DFT results

formula & space group & system & functional & remark & result & measured \\
\hline
orthorhombic Ru-Ni-Al compound Ru2NiAl3 & Cmmm & - & DFT (LDA) & without LO-TO splitting & highest zone-center phonon frequency 419 cm⁻¹ & - \\
tetragonal ordered Mg0.5Hg0.5S & P-4m2 & - & TASK & - & calculated smallest direct gap 2.364 eV & - \\
ZnHg3SeTe3 & R3m & - & DFT-PBEsol & - & formation energy -0.2 eV per atom & - \\
cubic Zr-Nb-Mo-Cu compound ZrNbMoCu & F-43m & at the lattice parameters of ZrNbMoIr & DFT-r2SCAN & - & density of states within about 0.2 eV of the Fermi level 0.858 states/eV per atom; mean Fermi velocity 3.894 10⁵ m/s; Drude plasma energy (mean over directions) 4.760 eV; resistivity times mean free path, ρλ (mean over directions) 9.401 10⁻¹⁶ Ω m² & - \\
hexagonal Ni-Sn compound Ni3Sn & P63/mmc & - & DFT (LDA) & - & lowest optical phonon at the zone centre (negative if imaginary) 103.9 cm⁻¹ & - \\
trigonal vanadium(IV) telluride & P-3m1 & - & rVV10 & - & density of states within about 0.2 eV of the Fermi level 0.880 states/eV per atom; mean Fermi velocity 1.872 10⁵ m/s; spin polarisation near the Fermi level 75.60 %; largest spin moment on one atom 1.386 μB & - \\
K2HgBr2Cl2 & C2/m & - & DFT-PBEsol & - & bulk modulus 20 GPa & - \\
rhombohedral ordered Cd0.4Hg0.2Zn0.4S & R3m & - & DFT-r2SCAN & - & volume 23 Å³ per atom & - \\
tetragonal Ti-Cr-Ru-Ir compound TiCrRu2Ir4 & P4/mmm & - & PET-OMat-S (machine-learned potential) & - & formation energy -0.4 eV per atom & - \\
hexagonal Sc-Ru-In compound Sc3Ru2In3 & P-62m & - & DFT-HSE06 & - & formation energy -0.5 eV per atom & - \\
hexagonal Sc-Ti compound ScTi7 & P-6m2 & - & PET-OMAD-S (machine-learned potential) & - & volume 17 Å³ per atom & - \\
tetragonal ordered AlP0.5As0.5 & I-42d & - & TASK & - & hole mass (harmonic mean over directions) 0.344 m_e & - \\
monoclinic Si3C & C2/m & - & DFT-r2SCAN & - & volume 15 Å³ per atom & - \\
monoclinic BiCaBO4 & C2/m & - & DFT (LDA) & - & calculated band gap 3.4 eV & - \\
tetragonal ordered Cd0.5Mg0.5S & P4/mmm & - & WC & doubtful: the gap is so narrow that the bands may be crossed or inverted & calculated band gap 0.1 eV & - \\
tetragonal Zr-Ti-Au compound ZrTiAu & I4mm & - & DFT-r2SCAN & - & resistivity times mean free path, ρλ (along c) 26.19 10⁻¹⁶ Ω m² & - \\
ZnCd3Te4 & R3m & - & DFT (LDA) & - & volume 32 Å³ per atom & - \\
monoclinic magnesium metagermanate & P21/m & - & r²SCAN+D3(BJ) & - & volume 12 Å³ per atom & MgGeO3 (C2/c): volume = 10.88 Å³/atom (293 K, diffraction) \\
half-Heusler PtMgSb & - & (110) biaxial strain, ε = +1% & WC & - & lowest optical phonon at the zone centre (negative if imaginary) 135.8 cm⁻¹ & - \\
tetragonal ordered MgS0.8Se0.2 & I4/mmm & - & DFT-r2SCAN & without LO-TO splitting & highest zone-center phonon frequency 358 cm⁻¹ & - \\
cubic Hf-Au-Zn compound HfAuZn2 & Fm-3m & - & HSEsol+SOC & - & calculated band gap 0.0 eV & - \\
tetragonal Nb-Zn-Al compound NbZn2Al & P4/mmm & - & DFT-HSE06 & - & elastic constant C13 75.69 GPa; elastic constant C33 234.2 GPa; elastic constant C44 102.0 GPa; Poisson's ratio (Hill average) 0.216; longitudinal speed of sound in a polycrystal 6.089 km/s; transverse speed of sound in a polycrystal 3.663 km/s & - \\
ScAlO3 & Pmc21 & - & DFT-PBEsol & - & hole mass (harmonic mean over directions) 0.978 m_e; shear modulus (Hill average) 90.06 GPa; Young's modulus (Hill average) 234.6 GPa; Poisson's ratio (Hill average) 0.302; longitudinal speed of sound in a polycrystal 8.943 km/s & ScAlO3 (perovskite, Pnma): shear modulus = 140 GPa (isotropic aggregate), longitudinal speed of sound = 10.08 km/s (isotropic aggregate) \\
tetragonal Y-Pt-Zn compound YPt2Zn & I4/mmm & - & DFT-PBEsol & - & resistivity times mean free path, ρλ (mean over directions) 13.60 10⁻¹⁶ Ω m²; resistivity times mean free path, ρλ (in the basal plane) 26.64 10⁻¹⁶ Ω m²; resistivity times mean free path, ρλ (along c) 6.875 10⁻¹⁶ Ω m²; Poisson's ratio (Hill average) 0.376 & - \\
triclinic InPSTe3 & P1 & - & SCAN+rVV10 & - & calculated band gap 0.8 eV & - \\
Ba2AuSi & R3m & - & MS-B86bl & - & calculated band gap 0.0 eV & - \\
χ-Co3W & - & (10-10) biaxial strain, ε = +1.5% & DFT-HSE06 & doubtful & volume 12 Å³ per atom & unstrained Co3W (P63/mmc): volume = 11.69 Å³/atom (diffraction) \\
tetragonal MnK2Cl5Br & I4mm & - & DFT-r2SCAN & - & mean electron effective mass 0.74 electron masses & - \\
tetragonal dinickel boride & I4/mcm & uniaxial strain ε = -2.4% along [001] & rev-vdW-DF2 & - & density of states within about 0.2 eV of the Fermi level 0.637 states/eV per atom & - \\
Mg2ScAl & P4/mmm & - & DFT-HSE06 & - & formation energy -0.2 eV per atom & - \\
NiSe & P42/mmc & - & PBEsol+DMFT & - & largest lasting moment of a d shell in the paramagnet 0.174 μB; largest instantaneous moment of a d shell 0.967 μB; mass enhancement of the quasiparticles 1.596 & - \\
Rb2MgZnSTe2 & Cm & - & DFT-PBEsol & without LO-TO splitting & highest zone-center phonon frequency 386 cm⁻¹ & - \\